| formula | symmetry | method | result | measured |
|---|---|---|---|---|
| MgCdAs4 | F222 | DD-r²SCANH with spin-orbit coupling | excess of the least direct gap over the band gap by DD-r2SCANH 0.00 eV | - |
| tetragonal SnAgNaTe2 | P4/nmm | r²SCAN+rVV10 | volume 28.0 Å³/atom | - |
| monoclinic Li2GeO3 (lithium metagermanate) | C2/m | r²SCANh | magnetic moment 0.00 μB/atom | - |
| triclinic Cd11GdO7NS4 | P1 | DFT-r2SCAN | formation energy -1.06 eV/atom | - |
| trigonal HfCu2S3 | P31c | DFT-r2SCAN | magnetic moment 0.00 μB/atom | - |
| BaSr2Be2O3TeSe | R3 | DFT-HSE06 | calculated least direct gap 3.54 eV; calculated band gap with spin-orbit coupling 2.95 eV; energy above competing phases 22 meV/atom | - |
| BaZrO3 | Imma | DFT-r2SCAN | shear modulus 95 GPa; Young's modulus 237 GPa | BaZrO3 (Pm-3m): shear modulus 103 GPa, Young's modulus 243 GPa |
| monoclinic Ti2Te3S | Pm | r²SCAN+rVV10 | volume 25.8 Å³/atom | - |